Calculated properties

Zr5Mn4In (P4/mmm) by r²SCAN => modulus of rigidity 48.4 GPa, modulus of elasticity 122 GPa, Poisson ratio (ν) 0.26, density ρ 6.67 g/cm3, hydrostatic bulk modulus 84.3 GPa, universal elastic anisotropy (AU) 0.68
Ir4Zn3Ga (I4/mmm) by r²SCAN => modulus of rigidity 105 GPa, modulus of elasticity 276 GPa, Poisson ratio (ν) 0.31, density ρ 15.8 g/cm3, hydrostatic bulk modulus 237 GPa, universal elastic anisotropy (AU) 0.24
Hf2Pd9Sn (P4/mmm) by r²SCAN => modulus of rigidity 82.5 GPa, modulus of elasticity 215 GPa, Poisson ratio (ν) 0.30, density ρ 12.5 g/cm3, hydrostatic bulk modulus 184 GPa, universal elastic anisotropy (AU) 0.26
LaMgTe2 (Amm2) by r2SCAN+rVV10 => modulus of rigidity 25.2 GPa, modulus of elasticity 64.0 GPa, Poisson ratio (ν) 0.27, density ρ 5.71 g/cm3, hydrostatic bulk modulus 42.7 GPa, universal elastic anisotropy (AU) 1.4
PbBiO2Cl (Cmcm) by r²SCAN => modulus of rigidity 23.7 GPa, modulus of elasticity 61.7 GPa, Poisson ratio (ν) 0.30, density ρ 8.13 g/cm3, hydrostatic bulk modulus 48.4 GPa, universal elastic anisotropy (AU) 1.6 [experiment: density = 8.16 g/cm³ (perite); PbBiO2Cl (tetragonal Sillen X, I4/mmm): bulk modulus = 56 GPa (powder, 300 K, high-pressure synchrotron XRD)]
La3Ni2PdSn3 (P-62m) by r²SCAN => modulus of rigidity 41.4 GPa, modulus of elasticity 107 GPa, Poisson ratio (ν) 0.29, density ρ 8.06 g/cm3, hydrostatic bulk modulus 84.1 GPa, universal elastic anisotropy (AU) 0.39
C6H6KLiO7 (P-1) by r2SCAN+rVV10 => modulus of rigidity 15.0 GPa, modulus of elasticity 38.6 GPa, Poisson ratio (ν) 0.29, density ρ 1.99 g/cm3, hydrostatic bulk modulus 23.2 GPa, universal elastic anisotropy (AU) 3.8
LaPd3Si (P4mm) by r²SCAN => modulus of rigidity 34.1 GPa, modulus of elasticity 93.6 GPa, Poisson ratio (ν) 0.37, density ρ 8.58 g/cm3, hydrostatic bulk modulus 118 GPa, universal elastic anisotropy (AU) 1.1
beta-Y5Mg24 by r²SCAN => modulus of rigidity 22.5 GPa, modulus of elasticity 57.1 GPa, Poisson ratio (ν) 0.27, density ρ 2.39 g/cm3, hydrostatic bulk modulus 41.5 GPa, universal elastic anisotropy (AU) 0.45
BaIr2AsP (I4mm) by r²SCAN => modulus of rigidity 52.0 GPa, modulus of elasticity 133 GPa, Poisson ratio (ν) 0.28, density ρ 10 g/cm3, hydrostatic bulk modulus 94.1 GPa, universal elastic anisotropy (AU) 1.5
Ba3Ag4As4 (Immm) by r2SCAN+rVV10 => modulus of rigidity 29.6 GPa, modulus of elasticity 76.4 GPa, Poisson ratio (ν) 0.29, density ρ 7.07 g/cm3, hydrostatic bulk modulus 60.8 GPa, universal elastic anisotropy (AU) 0.45
NbMo15 (Pm-3m) by r²SCAN => modulus of rigidity 122 GPa, modulus of elasticity 317 GPa, Poisson ratio (ν) 0.30, density ρ 10.1 g/cm3, hydrostatic bulk modulus 267 GPa, universal elastic anisotropy (AU) 0.29
LaMg5Zn2 (Immm) by r²SCAN => modulus of rigidity 26.3 GPa, modulus of elasticity 66.6 GPa, Poisson ratio (ν) 0.27, density ρ 3.56 g/cm3, hydrostatic bulk modulus 46.9 GPa, universal elastic anisotropy (AU) 3.2
K3GaO3 (C2/m) by r²SCAN => modulus of rigidity 18.3 GPa, modulus of elasticity 48.2 GPa, Poisson ratio (ν) 0.32, density ρ 3.15 g/cm3, hydrostatic bulk modulus 42.7 GPa, universal elastic anisotropy (AU) 1.8
Y2Ag3AuAl4 (P-4m2) by r²SCAN => modulus of rigidity 34.2 GPa, modulus of elasticity 91.8 GPa, Poisson ratio (ν) 0.34, density ρ 6.79 g/cm3, hydrostatic bulk modulus 95.3 GPa, universal elastic anisotropy (AU) 0.47
LaAlWO6 (P312) by r²SCAN => modulus of rigidity 59.0 GPa, modulus of elasticity 157 GPa, Poisson ratio (ν) 0.33, density ρ 6.43 g/cm3, hydrostatic bulk modulus 149 GPa, universal elastic anisotropy (AU) 1.4
Sc2Mg2Ag2AuIn (P-4m2) by r²SCAN => modulus of rigidity 33.9 GPa, modulus of elasticity 89.3 GPa, Poisson ratio (ν) 0.32, density ρ 7.12 g/cm3, hydrostatic bulk modulus 81.1 GPa, universal elastic anisotropy (AU) 2.0
Ca2Ir4Ga3Al (P-4m2) by r²SCAN => modulus of rigidity 36.2 GPa, modulus of elasticity 99.5 GPa, Poisson ratio (ν) 0.37, density ρ 9.95 g/cm3, hydrostatic bulk modulus 131 GPa, universal elastic anisotropy (AU) 0.24
PtP2O7 (P-1) by r²SCAN => modulus of rigidity 43.1 GPa, modulus of elasticity 109 GPa, Poisson ratio (ν) 0.27, density ρ 4.96 g/cm3, hydrostatic bulk modulus 65.3 GPa, universal elastic anisotropy (AU) 3.2 [experiment: PtP2O7 (phase not stated): density = 4.85 g/cm³]
CaAl11 (I41/amd) by r²SCAN => modulus of rigidity 22.7 GPa, modulus of elasticity 61.9 GPa, Poisson ratio (ν) 0.36, density ρ 2.57 g/cm3, hydrostatic bulk modulus 74.9 GPa, universal elastic anisotropy (AU) 0.10
LaNiPt2Al4 (R-3m) by r²SCAN => modulus of rigidity 41.9 GPa, modulus of elasticity 112 GPa, Poisson ratio (ν) 0.33, density ρ 8.25 g/cm3, hydrostatic bulk modulus 107 GPa, universal elastic anisotropy (AU) 4.1
SrZn (R-3m) by r2SCAN+rVV10 => modulus of rigidity 8.4 GPa, modulus of elasticity 22.3 GPa, Poisson ratio (ν) 0.33, density ρ 3.75 g/cm3, hydrostatic bulk modulus 19.7 GPa, universal elastic anisotropy (AU) 1.4
Co3Ga4 (R-3m) by r²SCAN => modulus of rigidity 76.5 GPa, modulus of elasticity 195 GPa, Poisson ratio (ν) 0.27, density ρ 8.41 g/cm3, hydrostatic bulk modulus 142 GPa, universal elastic anisotropy (AU) 0.28
FeF3 (Pm-3m) by r2SCAN+U => modulus of rigidity 52.4 GPa, modulus of elasticity 136 GPa, Poisson ratio (ν) 0.30, density ρ 3.27 g/cm3, hydrostatic bulk modulus 115 GPa, universal elastic anisotropy (AU) 3.2 [experiment: FeF3 (R-3c): bulk modulus = 14 GPa (time-of-flight neutron powder diffraction to 8.28 GPa); FeF3 (hexagonal): density = 3.52 g/cm³]
ErNiB4 (Pbam) by r²SCAN => modulus of rigidity 157 GPa, modulus of elasticity 378 GPa, Poisson ratio (ν) 0.20, density ρ 7.92 g/cm3, hydrostatic bulk modulus 208 GPa, universal elastic anisotropy (AU) 0.35
Mn2RhAu6 (C2/m) by r²SCAN => modulus of rigidity 41.2 GPa, modulus of elasticity 113 GPa, Poisson ratio (ν) 0.37, density ρ 15.5 g/cm3, hydrostatic bulk modulus 146 GPa, universal elastic anisotropy (AU) 0.88
Ni8Zn (I4/mmm) by r²SCAN => modulus of rigidity 95.7 GPa, modulus of elasticity 249 GPa, Poisson ratio (ν) 0.30, density ρ 9.22 g/cm3, hydrostatic bulk modulus 208 GPa, universal elastic anisotropy (AU) 1.0
InNbO3 (R-3) by r²SCAN => modulus of rigidity 17.7 GPa, modulus of elasticity 44.2 GPa, Poisson ratio (ν) 0.25, density ρ 4.80 g/cm3, hydrostatic bulk modulus 12.8 GPa, universal elastic anisotropy (AU) 7.7
ordered Hg0.25Cd0.75Te (P-43m) by r2SCAN+rVV10 => modulus of rigidity 13.5 GPa, modulus of elasticity 36.6 GPa, Poisson ratio (ν) 0.36, density ρ 6.28 g/cm3, hydrostatic bulk modulus 42.8 GPa, universal elastic anisotropy (AU) 1.1
Ni5SnP (P4/mmm) by r²SCAN => modulus of rigidity 67.8 GPa, modulus of elasticity 182 GPa, Poisson ratio (ν) 0.34, density ρ 8.66 g/cm3, hydrostatic bulk modulus 194 GPa, universal elastic anisotropy (AU) 0.04
TiP2S6 (R3) by r2SCAN+rVV10 => modulus of rigidity 16.1 GPa, modulus of elasticity 39.4 GPa, Poisson ratio (ν) 0.22, density ρ 2.53 g/cm3, hydrostatic bulk modulus 20.0 GPa, universal elastic anisotropy (AU) 3.0
V13Mo2 (P-1) by r²SCAN => modulus of rigidity 55.4 GPa, modulus of elasticity 150 GPa, Poisson ratio (ν) 0.35, density ρ 6.90 g/cm3, hydrostatic bulk modulus 166 GPa, universal elastic anisotropy (AU) 0.70